stannite copper cadmium tin selenide by MACE-MPA-0 (machine-learned potential) -> average volume per atom 25.4 Å^3/atom; vs measured: volume 24.26 Å³/atom (diffraction)
Ga5P4As (space group Imm2, #44) by GFN1-xTB (tight binding) -> average volume per atom 22.8 Å^3/atom
Cd5ZnSe3Te3 (space group P3m1, #156) by DFT-r2SCAN -> average volume per atom 30.9 Å^3/atom
Li2TaBiO6 (space group R3, #146), +1.5% biaxial strain in the (0001) plane by DFT-PBEsol -> average volume per atom 11.2 Å^3/atom
AlB3N2As2 (space group Cmm2, #35) by DFT-HSE06 -> average volume per atom 10.5 Å^3/atom
L10 AuCu (space group P4/mmm), -1% uniaxial strain along [110] by rVV10+SOC -> average volume per atom 15.2 Å^3/atom; vs measured: unstrained AuCu (P4/mmm): volume 14.39 Å³/atom (diffraction)
Ga2AlAs3 (space group P-3m1, #164) by rSCAN -> average volume per atom 18.7 Å^3/atom
CaMnSi2O6 (space group R-3, #148) by DFT-HSE06 -> average volume per atom 12.8 Å^3/atom; vs measured: CaMnSi2O6 (C2/c): volume 11.65 Å³/atom (diffraction)
Mg3Hf5ZrIn3 (space group P-1) by PET-OMAD-S (machine-learned potential) -> average volume per atom 20.8 Å^3/atom
NbRu2Ge (space group Fm-3m, #225) by DFT-PBEsol -> average volume per atom 14.4 Å^3/atom
Ga2AsBi (space group I-42d, #122) by DFT-r2SCAN -> average volume per atom 27.0 Å^3/atom
W2RuNi (space group Pmm2, #25), -1% uniaxial strain along [001] by PET-OMat-S (machine-learned potential) -> average volume per atom 14.2 Å^3/atom
In2Al2PAs3 (space group P-4m2, #115), -1% biaxial strain in the (110) plane by HSE12 -> average volume per atom 24.5 Å^3/atom
Cs2ZnF5 (space group P4/mmm, #123) by DFT-r2SCAN -> average volume per atom 21.3 Å^3/atom
Sn3P4 (space group P-43m, #215) by DFT-r2SCAN -> average volume per atom 25.2 Å^3/atom
NaLiSn2Br6 (space group R3, #146) by DFT-r2SCAN -> average volume per atom 32.5 Å^3/atom